Calculated properties

Task: estimate the hybrid DFT (HSE06) result for Ac5InAs4 in Cmcm.
Answer: calculated band gap 0.0 eV

Q: What does DFT (r2SCAN) give for a MgHgSi<sub>2</sub>O<sub>6</sub>(010) slab in C2/c, no. 15?
A: The ionization potential is 7.1 eV.

Q: What does r²SCAN+U give for K2MoSi3O9 in P-1 (remark: the magnetic order is undecided)?
A: The site magnetic moment (max.) is 1.14 Bohr magnetons, the μ_0M_s is 0.11 T and the lowest energy among non-FM spin configurations, referenced to FM is 0.0 meV per magnetic atom.

Task: estimate the r²SCAN+U result for a hollandite-type BaTi<sub>6</sub>O<sub>12</sub>(100) slab in I4/m, no. 87.
Answer: ionization potential 3.4 eV

In the lab, AlN (P63mc) shows a bulk modulus of 207.9 GPa (wurtzite).
Task: estimate the r²SCAN+rVV10 result for wurtzite AlN in P6<sub>3</sub>mc, no. 186.
Answer: compression modulus 212 GPa

Task: estimate the r²SCAN+rVV10 result for a La<sub>3</sub>NTe<sub>3</sub>(11-1) slab in C2/m, no. 12.
Answer: ionization potential 4.7 eV

When CuFeS2 (I-42d) is measured, the band gap is 0.53 eV.
Task: estimate the hybrid DFT (HSE06) result for CuFeS<sub>2</sub> in Pna2<sub>1</sub>, no. 33.
Answer: calculated band gap 1.5 eV

Q: What does r²SCAN+rVV10 give for Rb<sub>4</sub>SeS<sub>3</sub> in P31m, no. 157?
A: The formation energy from the elements is -1.1 eV atom⁻¹.

Task: estimate the DFT (r2SCAN) result for Zr<sub>3</sub>AlC in Pm-3m, no. 221.
Answer: net magnetic moment μ 0.0 Bohr magnetons per atom

Task: estimate the hybrid DFT (HSE06) result for double perovskite Sr<sub>2</sub>AlTaO<sub>6</sub>.
Answer: calculated band gap 5.2 eV

Q: What does DFT (r2SCAN) give for a Ni<sub>3</sub>Ga<sub>2</sub>Si<sub>4</sub>(100) slab in Immm, no. 71 (non-spin-polarized)?
A: The E<sub>surf</sub> is 1.4 J m-2.

Q: What does DFT (r2SCAN) give for a ScHf<sub>5</sub>Pd<sub>16</sub>Si<sub>7</sub>(103) slab in I4mm, no. 107?
A: The E<sub>surf</sub> is 1.9 J m-2.